A (100)-oriented surface of SrCo₄B₄ (P4₂/n) was studied in r2SCAN meta-GGA, where its surface energy equals 1.60 J/m2.
A (114)-oriented surface of AcBiSe (I4/mmm) was studied in r2SCAN+rVV10, where its work function equals 3.26 eV.
CuMg2V2O8 (P21/c) was studied in r2SCAN+rVV10, where its volume equals 10.9 Å³/atom.
In experiments on SrFeO3 (Pm-3m), the ordered moment is 2.7 μB (perovskite, for Fe, 77 K, helical spin structure) and the saturation moment per atom is 0.7 μB (in a saturating field, 4 K, pulsed-field magnetization along [111]). cubic perovskite strontium ferrate(IV) (Pm-3m) was studied in r2SCAN meta-GGA, where its largest atomic moment equals 3.17 μB, its magnetisation equals 0.81 T, its size of the spin polarisation at Fermi level equals 9 % and its lead of parallel spins over the best other order equals 7 meV per magnetic atom.
SrAl₂As₂O₇ (R32) was studied in diffusion Monte Carlo on cohesion (with LDA's fixed nodes, against r2SCAN), where its correction by diffusion Monte Carlo to the cohesive energy equals -0.03 eV per atom.
Al₂SnO₄ (Ama2) was studied in r2SCAN meta-GGA, where its volume equals 14.1 Å³/atom.
Within r2SCAN+rVV10, thallium gallium diselenide (TlGaSe₂) (I4/mcm) is found to have an energy of formation of -0.67 eV/atom.
Within HSE06 hybrid DFT, CuAl₂AsSe₂ (I-4m2) is found to have a calculated least direct gap of 1.83 eV and a calculated band gap with spin-orbit coupling of 1.77 eV.
Within r2SCAN+U, Cu₅V₂O₁₀ (P-1) is found to have a shear modulus of 41 GPa and a Young's modulus of 107 GPa.
A (001)-oriented surface of Zr₂CoGe₂ (C2/m) was studied in r2SCAN meta-GGA, where its surface energy equals 1.78 J/m2.
Within r2SCAN meta-GGA, a (101)-oriented surface of AgCd₂AlSe₄ (I-42m) is found to have a surface energy of 0.40 J/m2.
Within r2SCAN+rVV10, silver metagermanate (Ag₂GeO₃) (P2₁2₁2₁) is found to have a shear modulus of 17 GPa and a Young's modulus of 48 GPa.